Q: What does LDA give for CuSe (copper selenide) (F-43m)?
A: The density of electronic states g(E) within roughly 0.2 eV on either side of the Fermi level is 0.754 states/eV per atom, the ⟨vF⟩ is 5.615 10⁵ m/s, the modulus of rigidity (Hill average) is 11.53 GPa, the aggregate Young's modulus Y (VRH) is 33.12 GPa, the C11 is 94.55 GPa and the C12 is 83.04 GPa.

Task: estimate the GGA-PBEsol result for PtPd2NiSi4 (Pm).
Answer: density of electronic states g(E) within roughly 0.2 eV on either side of the Fermi level 0.263 states/eV per atom

Task: estimate the GGA-PBE result for TaTiRu2Rh2Co2 (Pmmm).
Answer: density of electronic states g(E) within roughly 0.2 eV on either side of the Fermi level 1.046 states/eV per atom

Task: estimate the LDA result for WMoN2 (tungsten molybdenum nitride) (Pmm2) (+1% uniaxial strain along [100]) (remark: doubtful: the average over energy may be far from the value at the Fermi level itself, and can even change the other way).
Answer: density of electronic states g(E) within roughly 0.2 eV on either side of the Fermi level 0.525 states/eV per atom

Task: estimate the GGA-PBEsol result for the Ta-Mo-Os compound Ta2MoOs (Fm-3m) (-1.5% biaxial strain in the (001) plane).
Answer: density of electronic states g(E) within roughly 0.2 eV on either side of the Fermi level 0.286 states/eV per atom, ⟨vF⟩ 5.080 10⁵ m/s, total energy per atom referenced to zero strain 13.52 meV atom⁻¹ and average in-plane normal stress (+ tensile, − compressive) -9.051 GPa

Task: estimate the GGA-PBEsol result for Co3PdSi4 (cobalt palladium silicide) (R3) (+2% biaxial strain in the (10-10) plane, other dimensions held).
Answer: density of electronic states g(E) within roughly 0.2 eV on either side of the Fermi level 0.439 states/eV per atom, total energy per atom referenced to zero strain 13.52 meV atom⁻¹ and average in-plane normal stress (+ tensile, − compressive) 9.114 GPa

Task: estimate the GGA-PBEsol result for CoNi3Ge4 (cobalt nickel germanide) (Pm) (-1% uniaxial strain along [001]).
Answer: density of electronic states g(E) within roughly 0.2 eV on either side of the Fermi level 0.334 states/eV per atom, total energy per atom referenced to zero strain 0.543 meV atom⁻¹ and stress along the uniaxial loading direction (positive for tension) -1.292 GPa

Q: What does GGA-PBEsol give for rhombohedral Ni3Se2 (R32) (-0.5% biaxial strain in the (0001) plane)?
A: The density of electronic states g(E) within roughly 0.2 eV on either side of the Fermi level is 0.402 states/eV per atom, the total energy per atom referenced to zero strain is 0.707 meV atom⁻¹ and the average in-plane normal stress (+ tensile, − compressive) is -1.410 GPa.

Task: estimate the LDA result for GeSiCSn (Pmm2) (at 12 GPa).
Answer: density of electronic states g(E) within roughly 0.2 eV on either side of the Fermi level 0.237 states/eV per atom and ⟨vF⟩ 8.892 10⁵ m/s

Task: estimate the GGA-PBE result for Hf2Zr3CN4 (I4mm) (+1% uniaxial strain along [110]).
Answer: density of electronic states g(E) within roughly 0.2 eV on either side of the Fermi level 0.310 states/eV per atom, total energy per atom referenced to zero strain 1.759 meV atom⁻¹ and stress along the uniaxial loading direction (positive for tension) 4.595 GPa

Task: estimate the GGA-PBE result for a 2D form of TiSnSSe3.
Answer: density of electronic states g(E) within roughly 0.2 eV on either side of the Fermi level 0.201 states/eV per atom

Task: estimate the GGA-PBE result for the Mn-Ni-Zn-Al compound Mn2NiZnAl4 (Pmmm) (-4.5% biaxial strain in the (001) plane).
Answer: density of electronic states g(E) within roughly 0.2 eV on either side of the Fermi level 0.422 states/eV per atom, spin polarization near EF 0.93 %, maximum local spin moment 2.398 μB, total energy per atom referenced to zero strain 20.82 meV atom⁻¹ and average in-plane normal stress (+ tensile, − compressive) -5.842 GPa

Q: What does PW91 give for ZrSiTe (P4/nmm) (remark: doubtful)?
A: The density of electronic states g(E) within roughly 0.2 eV on either side of the Fermi level is 0.119 states/eV per atom.

Task: estimate the GGA-PBEsol result for NaMoN3 (sodium molybdenum nitride) (Pm-3m) (remark: doubtful).
Answer: density of electronic states g(E) within roughly 0.2 eV on either side of the Fermi level 0.611 states/eV per atom

Task: estimate the GGA-PBE result for TaBGe2 (R3m).
Answer: density of electronic states g(E) within roughly 0.2 eV on either side of the Fermi level 0.297 states/eV per atom and ⟨vF⟩ 7.441 10⁵ m/s

Task: estimate the GGA-PBE result for PtV2P2Br2 (C2/m) (+2% uniaxial strain along [100]).
Answer: density of electronic states g(E) within roughly 0.2 eV on either side of the Fermi level 0.510 states/eV per atom, total energy per atom referenced to zero strain 2.888 meV atom⁻¹ and stress along the uniaxial loading direction (positive for tension) 2.565 GPa

Task: estimate the LDA result for PrN (praseodymium nitride) (Fm-3m) (+1% biaxial strain in the (001) plane).
Answer: density of electronic states g(E) within roughly 0.2 eV on either side of the Fermi level 3.852 states/eV per atom, ⟨vF⟩ 0.616 10⁵ m/s, spin polarization near EF 92.80 % and maximum local spin moment 1.688 μB

In experiments on FeVO4 (P-1), the ordered moment is 4.51 μB (for Fe, the largest of three sites, along the ellipse's major axis, at 2 K, by neutron diffraction).
Task: estimate the GGA-PBE result for FeVO4 (Cmmm).
Answer: density of electronic states g(E) within roughly 0.2 eV on either side of the Fermi level 0.671 states/eV per atom, spin polarization near EF -70.24 % and maximum local spin moment 1.453 μB

Q: What does GGA-PBE give for the Ta-Mo-Co compound TaMoCo6 (P4/mmm) (at 2.5 GPa)?
A: The density of electronic states g(E) within roughly 0.2 eV on either side of the Fermi level is 0.931 states/eV per atom.

Task: estimate the GGA-PBEsol result for TiNiAl2 (Pmn21).
Answer: density of electronic states g(E) within roughly 0.2 eV on either side of the Fermi level 0.724 states/eV per atom

Measurements on MnCo2Si (Fm-3m) find an ordered moment of 3.6 μB (L21, for Mn).
Q: What does WC give for L21 MnCo2Si?
A: The density of electronic states g(E) within roughly 0.2 eV on either side of the Fermi level is 0.299 states/eV per atom, the ⟨vF⟩ is 5.180 10⁵ m/s, the spin polarization near EF is 99.96 % and the maximum local spin moment is 3.216 μB.

Q: What does GGA-PBE give for Heusler TiFe2Sn (Fm-3m) (-0.5% biaxial strain in the (001) plane) (remark: doubtful)?
A: The density of electronic states g(E) within roughly 0.2 eV on either side of the Fermi level is 0.109 states/eV per atom.

Task: estimate the r²SCAN result for YCu (Pm-3m).
Answer: density of electronic states g(E) within roughly 0.2 eV on either side of the Fermi level 0.555 states/eV per atom and ⟨vF⟩ 6.258 10⁵ m/s

Q: What does GGA-PBEsol give for the Sc-Nb-Ni compound ScNbNi2 (Pm) (-2.4% uniaxial strain along [100])?
A: The density of electronic states g(E) within roughly 0.2 eV on either side of the Fermi level is 0.739 states/eV per atom, the ⟨vF⟩ is 2.161 10⁵ m/s, the total energy per atom referenced to zero strain is 3.128 meV atom⁻¹ and the stress along the uniaxial loading direction (positive for tension) is -2.163 GPa.